Computed values

Crystal; Symmetry; Case; experimental value; Method; Remark; Result
HfMo2N3; P-3m1; -; -; DFT (LDA); doubtful: it includes the strain energy of another functional's geometry; E_f -1.32 eV per atom
Cu2Mn2PAs; P4mm; -; -; DFT-PBEsol; -; cell volume per atom 12.6 Å3/atom
Al2SeS; P-6m2; -; -; DFT (r2SCAN); doubtful: it includes the strain energy of another functional's geometry; E_f -0.92 eV per atom
MnNi2SnS6; Cm; -; -; rev-vdW-DF2; -; calculated electronic band gap 0.00 eV
GeSi2C2Sn; P3m1; -; -; DFT (LDA); -; DOS within ~0.2 eV of EF 0.324 states/eV per atom
CdZn2SSe2; Cm; -0.5% uniaxial strain along [100]; -; DFT-PBEsol; -; "E_strained − E_unstrained 0.136 meV/atom; uniaxial stress (tension positive) -0.379 GPa"
rutile TiO2; -; +4.5% uniaxial strain along [110]; unstrained TiO2 (P42/mnm): volume 10.41 Å³/atom (diffraction); Buckingham (force field); -; cell volume per atom 10.4 Å3/atom
Al3InN4; P63mc; -; -; HSE06@PBE; -; calculated electronic band gap 3.90 eV
rock-salt NbC; Fm-3m; -; zone-centre TO phonon 17 THz, or 567 cm⁻¹ (zone-centre optical mode, TO and LO not distinguished); DFT-PBE; without LO-TO splitting; highest-frequency Γ mode without LO–TO splitting 517 cm^-1
rock-salt NaCl; -; -; a = 5.641 Å (single crystal, from 2d spacing of (200) planes), density 2.16 g/cm³ (halite, 298 K); DFT-PBEsol; -; "lattice parameter a 5.595 Å; ρ_calc 2.217 g/cm^3; average nearest-neighbour interatomic distance 2.797 Å"
2H-WSe2; -; -; density 9.2 g/cm³, a = 3.282, c = 12.96 Å (diffraction); rVV10; -; "ρ_calc 8.791 g/cm^3; average nearest-neighbour interatomic distance 2.580 Å; lattice parameter a 3.360 Å; cell parameter along the c axis 13.21 Å; mean Se-site bond distance (CN = 3) 2.580 Å"
BiRuO3; R3c; -; -; MACE-MPA-0 (machine-learned potential); -; wavenumber of the lowest-lying optical phonon at the Brillouin zone centre (negative if imaginary) 89.59 cm^-1